Lattice constant c: theory against experiment

Pm2O3 (P-3m1): calculated: PBEsol 5.908 Å; r2SCAN 5.974 Å | experiment: 5.954 Å (hexagonal A-type)
ScFeGe (P-62m): calculated: PBEsol 3.898 Å; PBE 3.966 Å; LDA 3.446 Å | experiment: 3.874 Å (2 K, neutron powder diffraction); 3.895 Å; 3.89 Å (hexagonal Fe2P-type, single crystal, powder X-ray diffraction)
CrCoGe (P63/mmc): calculated: PBEsol 4.999 Å; r2SCAN 5.301 Å | experiment: 5.145 Å (300 K, diffraction)
Mn2O3 (R-3): calculated: r2SCAN 25.47 Å | experiment: 25.769 Å (diffraction)